Calculated properties

formula & space group & case & expt. & functional & remark & result \\
\hline
trigonal Mg$_3$Nb$_6$O$_{11}$ & P-3m1, #164 & (02-21) facet & - & r2SCAN meta-GGA & may be polar & surface formation energy 1.89 J/m2 \\
Tl2MgS2 & Ibam & - & - & HSE06 hybrid DFT & - & theoretical minimum direct band gap 2.08 eV \\
PtTe2 & R-3m & - & - & r2SCAN+rVV10 & - & net magnetic moment μ 0.00 μ_B/atom \\
Nd2MgGeO6 & P21/c & - & - & r2SCAN meta-GGA & - & modulus of rigidity 95 GPa; elastic modulus (E) 239 GPa \\
N2NaSc6 & P-3m1 & - & - & r2SCAN, with faces that a learned potential relaxed and DFT didn't & - & 5 nm particle formation energy from slabs optimized with a machine learning potential rather than DFT -0.770 eV atom⁻¹ \\
SiO2 & Ibam & interstitial Cu & - & r2SCAN, against HSE06's band edges & - & donor ionisation energy (E$_C$ − E$_D$) 1.79 eV; deepest defect level measured from the nearest band edge 1.79 eV; acceptor CTL w.r.t. VBM 5.83 eV \\
tetragonal PbCd$_2$Te$_4$ & I-42m, #121 & - & - & r2SCAN+rVV10 & - & B$_0$ 16 GPa \\
tetragonal Ba$_4$La$_2$Cu$_5$TiO$_{14}$ & P4/mmm, #123 & point defect O$_\text{i}$ & - & r2SCAN meta-GGA & - & E$_b$ of one added O atom 1.06 eV; V(host + one O atom) − V(host) -2.9 Å^3; O-induced change in net cell magnetic moment (one atom added) 0.00 μ_B; abs(ΔV) for one added O atom 2.9 Å^3 \\
WZ GaAs & - & (11-20) facet & - & r2SCAN meta-GGA & on (11−20), next to As and Ga & DFT-r2SCAN reaction barrier for H$_2$ dissociation starting from the free molecule and clean surface 0.89 eV; r2SCAN TS energy for H$_2$ dissociation relative to the gas-phase molecule and clean surface 0.89 eV; E$_{ads}$(dissociated H$_2$, adjacent fragments, r2SCAN) 0.02 eV \\
monoclinic MnTi$_3$GeO$_{10}$ & C2/m, #12 & - & - & r2SCAN+U & - & largest atomic magnetic moment 2.60 μ_B; net magnetization 0.00 T; FM stabilisation energy against the most favourable competing order -14 meV per magnetic atom \\
WNi12Sn2Te2 & I4mm & - & - & DFT (PBEsol) & - & modulus of rigidity 67 GPa; elastic modulus (E) 177 GPa \\
orthorhombic Ca$_2$CuO$_3$ & Immm, #71 & - & band gap = 1.7 eV (electron spectroscopy) & HSE06 hybrid DFT & - & theoretical band gap 3.35 eV \\
rhombohedral HgIn$_{14}$Se$_{14}$ & R3, #146 & - & - & DFT (PBEsol) & - & cell volume per atom 31.2 A^3/atom \\
YSc4SbAs4 & I4/m & - & - & r2SCAN meta-GGA & - & net magnetic moment μ 0.00 μ_B/atom \\
MnSiO3 & P21/c & - & bulk modulus = 102 GPa (clinopyroxene P21/c) & r2SCAN+U & - & B$_0$ 83 GPa \\
tetragonal Mg$_2$SnSiN$_4$ & I-42m, #121 & point defect H$_\text{i}$ & - & r2SCAN meta-GGA & in a cell of 16 atoms, may include the filling of a band & E$_b$ of one added H atom -1.80 eV \\
tetragonal AlPaBr$_4$Cl$_4$ & I-4, #82 & - & - & r2SCAN meta-GGA & - & net magnetic moment μ 0.00 μ_B/atom \\
tetragonal K$_2$CuAsS$_4$ & I-4, #82 & (100) facet & - & r2SCAN meta-GGA & - & IP 5.19 eV \\
CsInS2 & I4/mcm & - & - & r2SCAN+rVV10 & - & ⟨γ⟩_Wulff 0.35 J/m2; proportion of the equilibrium particle surface occupied by the dominant facet type 42 %; flatness of the Wulff polyhedron 1; Wulff shape elongation 1.83; Wulff shape sphericity Ψ 0.90; E$_{form}$ (5 nm NP) -1.067 eV atom⁻¹ \\
monoclinic CuMgSi$_3$N$_5$ & Cc, #9 & (110) facet & - & r2SCAN+rVV10 & may be polar & surface formation energy 1.81 J/m2 \\
monoclinic Tl$_6$Cd$_2$Br$_3$Cl$_7$ & Pm, #6 & - & - & r2SCAN+rVV10 & - & formation energy from the elements -1.18 eV atom⁻¹ \\
orthorhombic YScSiS & Cmcm, #63 & - & - & r2SCAN meta-GGA & - & modulus of rigidity 64 GPa; elastic modulus (E) 159 GPa \\
rhombohedral MnSiTe$_3$ & R-3, #148 & - & - & r2SCAN meta-GGA & - & largest atomic magnetic moment 4.18 μ_B; net magnetization 0.32 T; absolute DOS spin polarization at E$_F$ 100 %; FM stabilisation energy against the most favourable competing order 29 meV per magnetic atom \\
SiTe4O4F20 & I-4 & - & - & G0W0@r2SCAN (with r2SCAN's spin-orbit coupling added) & - & theoretical G0W0+SOC direct band gap 8.69 eV; theoretical difference between the direct and fundamental band gaps (G0W0+SOC) 0.00 eV \\
tetragonal Ag$_2$CuSbSe$_4$ & I-42m, #121 & - & - & r2SCAN+rVV10 & - & theoretical band gap 0.00 eV \\
FGaO4W & C2/c & - & - & r2SCAN meta-GGA & - & formation energy from the elements -2.33 eV atom⁻¹ \\
orthorhombic Mg$_2$GeO$_4$ & Imma, #74 & - & Mg2GeO4 (Pnma): bulk modulus = 124.6 GPa (powder, synchrotron XRD in a diamond-anvil cell) & r2SCAN+rVV10 & - & B$_0$ 164 GPa \\
Cd3GeAs2S2 & P-4m2 & (114) surface & - & r2SCAN meta-GGA & - & surface formation energy 0.44 J/m2 \\
monoclinic Gd$_2$W$_4$O$_{15}$ & P2$_1$/c, #14 & - & - & r2SCAN meta-GGA & - & modulus of rigidity 28 GPa; elastic modulus (E) 71 GPa \\
rhombohedral Hf$_2$W$_3$Ru & R-3m, #166 & - & - & r2SCAN meta-GGA & - & net magnetic moment μ 0.00 μ_B/atom \\
Y3Ni2Si3 & Cmcm & interstitial N & - & r2SCAN meta-GGA & in a cell of 32 atoms & E$_b$ of one added N atom 1.42 eV; V(host + one N atom) − V(host) 6.6 Å^3 \\
tetragonal Ta$_6$NbPdSe & P4/nmm, #129 & - & - & a learned potential, on a structure that the potential relaxed and DFT didn't & - & V$_{MLIP}$ (MLIP-relaxed geometry, not DFT-relaxed) 17.83 A^3/atom; MLIP formation energy (MLIP-relaxed structure, no DFT relaxation) -0.273 eV atom⁻¹; ML-potential decomposition energy (negative if stable, structure relaxed by the potential and not by DFT) 29 meV atom⁻¹ \\